Computed values

Task: estimate the PBEsol+DMFT result for the (111) facet of cubic Fe (iron) (space group Fm-3m, #225) (5.9 Å thick).
Answer: calculated band gap 0.00 eV
In experiments on bulk Fe (Im-3m), the band gap is 0 eV (a metal, no gap).